Calculated properties

TiRuRhAl in #216 by r²SCAN => lattice constant a 6.051 Å, density 8.357 g/cm³, mean distance to the nearest neighbour 2.620 Å
Sr4As2ClBr in #10, (100)-plane biaxial strain: +1% by r²SCAN => lattice constant a 7.668 Å, lattice constant b 4.579 Å, lattice constant c 7.931 Å, density 3.911 g/cm³, mean distance to the nearest neighbour 3.133 Å, shortest distance from Cl to its first shell of neighbours 3.325 Å
zinc-blende InP in F-43m by r²SCAN => lattice constant a 5.905 Å, density 4.703 g/cm³, mean distance to the nearest neighbour 2.557 Å, mean distance from P to its 4 nearest neighbours 2.557 Å; vs experimental value: a = 5.869 Å (zincblende, table headed low temperature), density = 4.787 g/cm³ (300 K)
Sc2Ni2Ge in #71, (010)-plane biaxial strain: +3% by r²SCAN => lattice constant a 4.132 Å, lattice constant b 4.936 Å, lattice constant c 7.976 Å, density 5.714 g/cm³, mean distance to the nearest neighbour 2.522 Å, shortest distance from Ni to its first shell of neighbours 2.351 Å
Ca2MgSe3 in Immm by r²SCAN => lattice constant a 4.075 Å, lattice constant b 5.841 Å, lattice constant c 12.25 Å, density 3.890 g/cm³, mean distance to the nearest neighbour 2.840 Å, mean distance from Ca to its 6 nearest neighbours 2.931 Å
Ta4Pt in #87 by r²SCAN => lattice constant a 7.135 Å, lattice constant c 3.412 Å, density 17.57 g/cm³, mean distance to the nearest neighbour 2.823 Å, mean distance from Ta to its 14 nearest neighbours 3.015 Å
Cd2Sn2As2BiSb in #5, pressure: 1 GPa by r²SCAN => lattice constant a 14.10 Å, lattice constant b 6.248 Å, lattice constant c 6.419 Å, density 6.212 g/cm³, mean distance to the nearest neighbour 2.691 Å, shortest distance from Sn to its first shell of neighbours 2.652 Å
HfIrGe in #187 by r²SCAN => lattice constant a 4.329 Å, lattice constant c 3.044 Å, density 14.91 g/cm³, mean distance to the nearest neighbour 2.641 Å
SnPbGe2Si8 in #1 by r²SCAN => lattice constant a 6.944 Å, lattice constant b 6.955 Å, lattice constant c 6.973 Å, density 4.201 g/cm³, mean distance to the nearest neighbour 2.400 Å, shortest distance from Ge to its first shell of neighbours 2.402 Å
Sn3Ge2 in #44 by r²SCAN => lattice constant a 4.397 Å, lattice constant b 4.397 Å, lattice constant c 31.16 Å, density 5.528 g/cm³, mean distance to the nearest neighbour 2.660 Å, shortest distance from Sn to its first shell of neighbours 2.666 Å
Nb2C in #164, uniaxial strain ∥ [0001]: -1.2% by r²SCAN => lattice constant a 3.141 Å, lattice constant c 4.923 Å, density 7.808 g/cm³, mean distance to the nearest neighbour 2.195 Å, shortest distance from C to its first shell of neighbours 2.195 Å, longest distance from C to its first shell of neighbours 2.195 Å; vs experimental value: unstrained Nb2C (Mo2C type, P-3m1): a = 3.122, c = 4.964 Å, density = 7.85 g/cm³ (x-ray)
SnGe3C2 in #8, pressure: 8 GPa by r²SCAN => lattice constant a 11.73 Å, lattice constant b 3.250 Å, lattice constant c 5.273 Å, density 6.489 g/cm³, mean distance to the nearest neighbour 1.872 Å, shortest distance from Ge to its first shell of neighbours 1.981 Å
MoN in #194, (11-20)-plane biaxial strain: -1.2% by r²SCAN => lattice constant a 2.826 Å, lattice constant c 11.26 Å, density 9.285 g/cm³, mean distance to the nearest neighbour 2.137 Å, shortest distance from Mo to its first shell of neighbours 2.118 Å, longest distance from Mo to its first shell of neighbours 2.197 Å; vs experimental value: unstrained MoN (hexagonal): density = 9.2 g/cm³ (298 K)
CdSe in #225 by r²SCAN => lattice constant a 5.686 Å, density 6.916 g/cm³, mean distance to the nearest neighbour 2.843 Å, mean distance from Cd to its 6 nearest neighbours 2.843 Å; vs experimental value: CdSe (wurtzite, P63mc): density = 5.6738 g/cm³ (298 K, X-ray density)
MgCd3S3Se in Cm by r²SCAN => lattice constant a 13.84 Å, lattice constant b 4.164 Å, lattice constant c 7.196 Å, density 4.366 g/cm³, mean distance to the nearest neighbour 2.517 Å, β of the conventional cell 100.1 °
ZrTiSe4 in P2/m by rVV10 => lattice constant a 6.100 Å, lattice constant b 3.707 Å, lattice constant c 6.425 Å, density 5.199 g/cm³, mean distance to the nearest neighbour 2.627 Å, β of the conventional cell 90.08 °
B2NAs in P-4m2, at 7.5 GPa by r²SCAN => lattice constant a 2.955 Å, lattice constant c 4.237 Å, density 4.961 g/cm³, mean distance to the nearest neighbour 1.762 Å, shortest distance from B to its first shell of neighbours 1.696 Å, longest distance from B to its first shell of neighbours 1.696 Å
NiAs-type IrSn in P63/mmc by r²SCAN => lattice constant a 3.993 Å, lattice constant c 5.642 Å, density 13.25 g/cm³, mean distance to the nearest neighbour 2.703 Å; vs experimental value: a = 3.988, c = 5.567 Å (NiAs type)
KNaCaSn in F-43m by r²SCAN => lattice constant a 7.889 Å, density 2.989 g/cm³, mean distance to the nearest neighbour 3.416 Å
GeSi3 in #148, uniaxial strain ∥ [0001]: +0.5% by r²SCAN => lattice constant a 9.497 Å, lattice constant c 5.832 Å, density 3.431 g/cm³, mean distance to the nearest neighbour 2.345 Å, shortest distance from Ge to its first shell of neighbours 2.431 Å, longest distance from Ge to its first shell of neighbours 2.447 Å
LaCoNiP2 in #119, (001)-plane biaxial strain: +1% by r²SCAN => lattice constant a 3.845 Å, density 6.516 g/cm³, mean distance to the nearest neighbour 2.425 Å, shortest distance from La to its first shell of neighbours 3.148 Å, longest distance from La to its first shell of neighbours 3.351 Å
Pb7Sn3 in #12, (001)-plane biaxial strain: +1% by GGA-PBEsol => lattice constant a 17.58 Å, lattice constant b 4.994 Å, lattice constant c 6.847 Å, density 10.23 g/cm³, mean distance to the nearest neighbour 3.393 Å, shortest distance from Pb to its first shell of neighbours 3.373 Å
Ru3Al2Si in Cmmm by r²SCAN => lattice constant a 4.185 Å, lattice constant b 12.51 Å, lattice constant c 2.951 Å, density 8.281 g/cm³, mean distance to the nearest neighbour 2.524 Å
BaIn2O4 in #227, pressure: 3 GPa by r²SCAN => lattice constant a 9.579 Å, density 6.513 g/cm³, mean distance to the nearest neighbour 2.240 Å, shortest distance from O to its first shell of neighbours 2.208 Å, longest distance from O to its first shell of neighbours 2.431 Å, change in volume -2.315 %
Cs2NaZnF6 in #225 by r²SCAN => lattice constant a 8.700 Å, density 4.722 g/cm³, mean distance to the nearest neighbour 2.232 Å, shortest distance from Cs to its first shell of neighbours 3.083 Å, longest distance from Cs to its first shell of neighbours 3.083 Å
La5Nb2O12 in #12 by r²SCAN => lattice constant a 12.99 Å, lattice constant b 6.095 Å, lattice constant c 7.851 Å, density 6.006 g/cm³, mean distance to the nearest neighbour 2.204 Å, β of the conventional cell 107.4 °
C15 TaV2 by r²SCAN => lattice constant a 7.107 Å, density 10.46 g/cm³, mean distance to the nearest neighbour 2.657 Å; vs experimental value: a = 7.16 Å (diffraction)
Y6AlGaSe4 in #12, (001)-plane biaxial strain: +1% by r²SCAN => lattice constant a 7.154 Å, lattice constant b 12.89 Å, lattice constant c 7.043 Å, density 5.204 g/cm³, mean distance to the nearest neighbour 2.911 Å, shortest distance from Al to its first shell of neighbours 2.940 Å
TiAs in #194 by r²SCAN => lattice constant a 3.641 Å, lattice constant c 12.04 Å, density 5.902 g/cm³, mean distance to the nearest neighbour 2.560 Å, shortest distance from Ti to its first shell of neighbours 2.534 Å, longest distance from Ti to its first shell of neighbours 2.639 Å; vs experimental value: a = 3.64, c = 12.05 Å (B_i)
Zn6S5Te in Cm, +1% uniaxial strain along [010] by HSE => lattice constant a 20.30 Å, lattice constant b 3.965 Å, lattice constant c 6.766 Å, density 4.390 g/cm³, mean distance to the nearest neighbour 2.370 Å, shortest distance from Zn to its first shell of neighbours 2.320 Å
CsRb2TlCl6 in R3 by r²SCAN => lattice constant a 8.030 Å, lattice constant c 20.15 Å, density 3.192 g/cm³, mean distance to the nearest neighbour 2.823 Å
PtTe5 in #65, pressure: 1.5 GPa by r2SCAN+rVV10 => lattice constant a 3.989 Å, lattice constant b 14.37 Å, lattice constant c 5.963 Å, density 8.095 g/cm³, mean distance to the nearest neighbour 2.840 Å, shortest distance from Te to its first shell of neighbours 2.680 Å